When Cs2YScS4 (P-3m1) is calculated with MS-PBEl, the electron effective mass m* is 0.68 m₀. We ran vdW-DF3-opt1 on BiGa2Sr (P4/mmm, tetragonal) (on the lattice of SrSn2Bi) and found that its density of states N(E) averaged over approximately E_F ± 0.2 eV is 0.428 states/eV per atom. When ordered Sn0.2Ge0.8Se0.8Te0.2 (R3m, rhombohedral) (+1.5% biaxial strain in the (0001) plane) is calculated with r2SCAN, the strain energy E_s is 2.809 meV atom⁻¹ and the mean biaxial stress (tension positive) is 1.181 GPa. When PbCa2Br6 (C2/m, monoclinic) is calculated with r²SCAN+D3(BJ), the E_f is -2.1 eV/atom. When Sr2Se3 (I41md) is calculated with r2SCAN, the directionally averaged hole effective mass (harmonic mean) is 0.851 m₀. We ran r²SCAN+D3(BJ) on ordered Si0.75Ge0.25TeI (P1, triclinic) (-2.25% biaxial strain in the (010) plane) and found that its cell volume per atom is 35 A^3/atom. When Heusler Co2MnSb (Fm-3m) (at 6 GPa) is calculated with HSE06, the lowest zone-center optical phonon frequency (negative if imaginary) is 207.8 1/cm. When LaSeO3F (P-1, triclinic) (-3% uniaxial strain along [001]) is calculated with mBEEF, the calculated energy band gap is 4.9 eV. When ordered Ta1.5Nb0.5GaB (Cm, monoclinic) is calculated with r2SCAN, the cell volume per atom is 15 A^3/atom. We ran r2SCAN on In2AgLi3Cl6 (C2, monoclinic) and found that its calculated density is 3.389 g/cm^3, its average nearest-neighbor distance ⟨d_NN⟩ is 2.561 angstrom, its lattice parameter a is 6.671 angstrom, its b lattice parameter is 12.99 angstrom, its c-axis length is 6.692 angstrom and its conventional unit cell angle β is 105.2 degrees. We ran PET-OMat-S+D3(BJ) (machine-learned potential) on CaAgCsTe2 (I-4m2, tetragonal) and found that its E_f is -1.0 eV/atom. We ran MACE-MPA-0 (machine-learned potential) on CrInO2 (R-3m, rhombohedral) (+1% biaxial strain in the (11-20) plane) (remark: without LO-TO splitting) and found that its highest-frequency Γ mode without LO–TO splitting is 558 1/cm. We ran LDA on Cd2BeSe3 (Cc, monoclinic) and found that its directionally averaged hole effective mass (harmonic mean) is 0.315 m₀. When Cu3Nb (I4/mmm, tetragonal) is calculated with LAK, the density of states N(E) averaged over approximately E_F ± 0.2 eV is 0.358 states/eV per atom and the avg. Fermi velocity v_F is 4.204 10⁵ m/s. When PdCo3Fe2 (P4mm, tetragonal) (on the lattice of Fe2Co3Ni) is calculated with GAM, the net spin moment is 1.9 Bohr magnetons per atom. When Zn3CdGeO6 (R3m, rhombohedral) is calculated with PBEsol, the lowest zone-center optical phonon frequency (negative if imaginary) is 38.90 1/cm. In the lab, unstrained GeO2 (P42/mnm) shows an electronic permittivity of 4.4 (along c). In the lab, unstrained GeO2 (amorphous) shows a refractive index of 1.61 (at 587.1 nm). We ran r2SCAN on α-PbO2-type GeO2 (Pbcn) (+1.5% shear strain between [010] and [100]) and found that its lowest zone-center optical phonon frequency (negative if imaginary) is 198.8 1/cm, its direction-averaged optical dielectric constant is 4.106 and its direction-averaged n(0) is 2.026. We ran r2SCAN on ordered Mo0.75W0.25N (P-6m2, hexagonal) (-1.6% uniaxial strain along [11-20]) and found that its c-axis length is 2.870 angstrom, its calculated density is 10.92 g/cm^3, its average nearest-neighbor distance ⟨d_NN⟩ is 2.155 angstrom, its minimum first-shell distance around W is 2.159 angstrom, its maximum distance from W to its first-shell neighbors is 2.173 angstrom and its mean transverse strain ε_trans is 0.370 %. When GdYIr3Ga (R3m) is calculated with r2SCAN, the bulk modulus B_0 is 173 GPa. We ran LAK on KMg3ZnPAs2 (Pmm2) (remark: doubtful) and found that its directionally averaged hole effective mass (harmonic mean) is 0.666 m₀. We ran revTPSS on Mo3Ru (P4/mmm) and found that its density of states N(E) averaged over approximately E_F ± 0.2 eV is 1.177 states/eV per atom and its avg. Fermi velocity v_F is 3.487 10⁵ m/s. Experiment gives unstrained CuO (monoclinic tenorite, C2/c) a highest zone-centre phonon of 633.5 cm⁻¹ (powder, in situ Raman). When CuO (F-43m) (+2.4% uniaxial strain along [110], other dimensions held) is calculated with r2SCAN (remark: without LO-TO splitting), the highest-frequency Γ mode without LO–TO splitting is 305 1/cm. We ran PBEsol on Zn5CdS4Te2 (Cm) and found that its electron effective mass m* is 0.12 m₀. We ran MACE-MPA-0 (machine-learned potential) on CuNiCaSi2 (I-4m2, tetragonal) and found that its elastic stiffness c44 is 61.31 GPa, its VRH Poisson's ratio is 0.271, its longitudinal sound velocity v_l (polycrystalline) is 6.021 km s⁻¹, its aggregate shear-wave velocity V_S is 3.375 km s⁻¹ and its Debye temperature from elastic wave velocities is 444.4 K. When Pt5ScS (P4/mmm, tetragonal) is calculated with LDA, the cell volume per atom is 15 A^3/atom. When AgSrGe3 (I4mm, tetragonal) is calculated with MACE-MPA-0 (machine-learned potential), the lowest zone-center optical phonon frequency (negative if imaginary) is 55.64 1/cm. When Si3C (Imm2, orthorhombic) (-3% biaxial strain in the (001) plane) is calculated with PBEsol, the density of states N(E) averaged over approximately E_F ± 0.2 eV is 0.251 states/eV per atom, the strain energy E_s is 15.77 meV atom⁻¹ and the mean biaxial stress (tension positive) is -5.646 GPa. We ran HSE06 on TiNbPt6 (P4/mmm) and found that its calculated energy band gap is 0.0 eV. We ran TASK on barium zinc oxide (Cmcm, orthorhombic) and found that its calculated energy band gap is 3.8 eV. When YLa2F3At6 (Cm, monoclinic) is calculated with r²SCAN+rVV10, the E_f is -2.7 eV/atom. When Sn2C3Si3 (R3m) is calculated with LDA (remark: doubtful: it includes the strain energy of another functional's geometry), the E_f is 1.2 eV/atom. We ran LDA on NiTaSi (F-43m, cubic) and found that its density of states N(E) averaged over approximately E_F ± 0.2 eV is 0.730 states/eV per atom and its avg. Fermi velocity v_F is 3.880 10⁵ m/s.